Task: estimate the vdW-DF-C09 result for BeTa2 intermetallic (#140).
Answer: average DOS within approximately ±0.2 eV of the Fermi level 0.689 states/eV per atom

Q: What does PBEsol+D3 give for MgZn5O6 (P31m)?
A: The effective mass of electrons is 0.20 mₑ.

Q: What does GGA-PBEsol give for Ta2NbCo3Ge2Si (#38)?
A: The mean atomic volume is 13.5 Å^3/atom.

Task: estimate the GGA-PBEsol result for tetragonal PbTiO3.
Answer: length of lattice vector a 3.875 angstrom, crystal density 7.998 g/cm3, average nearest-neighbor distance 1.999 angstrom and mean separation ⟨d⟩ between lead and its 8 closest neighbors 2.645 angstrom
As measured, PbTiO3 (P4mm) has a = 3.902, c = 4.143 Å (tetragonal perovskite) and a density of 7.9 g/cm³ (single crystal).

Task: estimate the PBE+D3(BJ) result for a sheet of 2H epsilon-GaSe (4-layer stack).
Answer: cleaving energy 0.30 J m⁻²

Task: estimate the GGA-PBE result for the neutral oxygen vacancy (V_O) (site 2 of 3) in tantalum oxide (Ta2O5) (#55) (28-atom simulation cell).
Answer: average outward relaxation of the first-neighbor shell around the defect 0.822 angstrom and maximum host-atom displacement 1.249 angstrom

Q: What does r²SCAN give for cadmium-site aluminum (Al_Cd) (next to 4 Se) in ordered CdSe0.75Te0.25 (#25) (12.5% Al doping)?
A: The length of lattice vector a is 4.417 angstrom, the cell length b is 8.877 angstrom, the lattice parameter c is 6.146 angstrom, the ⟨d⟩ from the doped site to its 4 NNs is 2.453 angstrom and the relative change in volume per atom is -0.890 %.

Q: What does HSE give for a neutral C interstitial in KCuH3 (I4/mcm) (30-atom cell) (remark: doubtful)?
A: The calculated widest band gap in the vicinity of the Fermi level is 0.723 eV.

Q: What does GGA-PBEsol give for CaMg9Co2 intermetallic (#191)?
A: The mean atomic volume is 22.0 Å^3/atom.

Q: What does GGA-PBEsol give for Li2TaNbO6 (R3)?
A: The low-frequency dielectric constant is 40.9.

Q: What does r²SCAN give for aluminum-site cadmium (Cd_Al) (next to 9 Al and 5 Ru) in Ru2Al3 intermetallic (#139) (1 of 27 replaced)?
A: The ΔE_sub is 2.61 eV.

Task: estimate the GGA-PBE result for arsenic-site germanium (Ge_As) (site 2 of 2) in ordered TaAs0.75P0.25 (#5) (1 of 12 replaced) (remark: doubtful).
Answer: ΔE_sub 0.98 eV

Q: What does GGA-PBEsol give for a neutral titanium antisite on the zirconium site (Ti_Zr) (site 1 of 3) in hafnium zirconium titanium nitride (HfZr3Ti2N6) (#8) (36-atom simulation cell)?
A: The average outward relaxation of the first-neighbor shell around the defect is -0.049 angstrom and the maximum host-atom displacement is 0.052 angstrom.

Q: What does r²SCAN+rVV10 give for the (11-20) face of ordered In0.5Al0.5P (#160) (thickness t = 8.0 Å) (remark: doubtful: it includes the strain energy of another functional's geometry)?
A: The E_surf is 0.91 J m⁻².

Q: What does GGA-PBE give for the (100) surface of Cu5Al (C2/m) (19.0 Å film)?
A: The average nearest-neighbor distance is 2.564 angstrom, the film thickness (nucleus to nucleus) is 16.86 angstrom and the shortest nearest-neighbor distance is 2.554 angstrom.

Task: estimate the LDA result for the (0 0 1) face of hafnium zirconium carbide (Hf2ZrC3) (#71) (thickness t = 9.8 Å).
Answer: average DOS within approximately ±0.2 eV of the Fermi level 0.361 states/eV per atom

Task: estimate the AM05 result for Ge15P (#166) (pair in the close arrangement).
Answer: average DOS within approximately ±0.4 eV of the Fermi level 0.112 states/eV per atom

Task: estimate the GGA-PBEsol result for aluminum indium gallium antimonide (AlInGa2Sb4) (#111).
Answer: polycrystalline longitudinal elastic wave velocity vl 3.968 km/s, speed of sound (shear waves, polycrystal) 2.211 km/s and Debye temperature from elastic constants 235.4 K

Task: estimate the rVV10 result for PbMg2I3Br3 (#6).
Answer: calculated band gap Eg 2.24 eV

Task: estimate the GGA-PBE result for Co3Pd intermetallic (#44) (remark: doubtful: it includes the strain energy of another functional's geometry).
Answer: E_f 0.09 eV atom⁻¹

Q: What does SevenNet-0 (machine-learned potential) give for vanadium molybdenum hydride (VMoH) (#8)?
A: The mean atomic volume is 10.4 Å^3/atom.

Q: What does GGA-PBE give for ordered Al0.5In0.5N (#123)?
A: The crystal density is 6.392 g/cm3, the average nearest-neighbor distance is 2.225 angstrom, the mean separation ⟨d⟩ between aluminum and its 6 closest neighbors is 2.226 angstrom and the mean separation ⟨d⟩ between indium and its 6 closest neighbors is 2.226 angstrom.

Q: What does GGA-PBEsol give for Ag substituting for Cd (site 3 of 6) in Cd6S5Se (P3m1) (4.17% Ag) (remark: doubtful: the moment doesn't fit the electron count, so bands are partly filled on this k-mesh)?
A: The total spin moment per cell is 0.556 Bohr magnetons and the largest on-site spin moment is 0.082 Bohr magnetons.

Q: What does MACE-MPA-0 (machine-learned potential) give for tungsten iridium oxide (WIrO4) (#65) (remark: doubtful: it relaxed to a cell whose proportions differ from the given one's by over 8%)?
A: The bulk modulus B is 233 GPa.

Task: estimate the r²SCAN result for the (001) surface of rock-salt AgCl (Fm-3m) (5.5 Å film).
Answer: E_surf 0.21 J m⁻²

Task: estimate the GGA-PBEsol result for the (0 0 1) face of rock salt LiI (thickness t = 11.8 Å).
Answer: EA 1.78 eV
When LiI (Fm-3m) is measured, the electron affinity is 1.4 eV.

Task: estimate the r²SCAN result for the (0 1 0) face of palladium selenide (PdSe2) (#205) (thickness t = 9.4 Å) (remark: doubtful: it includes the strain energy of another functional's geometry).
Answer: E_surf 0.10 J m⁻²

Task: estimate the GGA-PBE result for a neutral Te vacancy (next to 2 Bi and 1 Sb) in a sheet of BiSbSeTe2 (20-atom cell).
Answer: distance between the outermost atomic planes 7.170 angstrom, average outward relaxation of the first-neighbor shell around the defect -0.095 angstrom and maximum host-atom displacement 0.289 angstrom

Task: estimate the HSE result for BaAl2B2O7 (#155).
Answer: calculated band gap Eg 6.29 eV
When it is measured, the optical gap is 6.19 eV.

Q: What does LDA give for the neutral zirconium vacancy (V_Zr) in a sheet of zirconium sulfide (ZrS2) (36-atom simulation cell)?
A: The distance between the outermost atomic planes is 2.910 angstrom, the average outward relaxation of the first-neighbor shell around the defect is -0.061 angstrom and the maximum host-atom displacement is 0.108 angstrom.

Q: What does WC give for InGa3Sb2As2 (#38) (remark: doubtful: it includes the strain energy of another functional's geometry)?
A: The ΔE_mix vs. Amm2 InGa3Sb4 and Amm2 InGa3As4 is 27.60 meV/atom.

Task: estimate the PET-OMat-S (machine-learned potential) result for a neutral Au-on-Ge antisite (site 2 of 2) in K3AuGe4 (Pmmn) (32-atom cell, from the pure elements).
Answer: formation energy 0.84 eV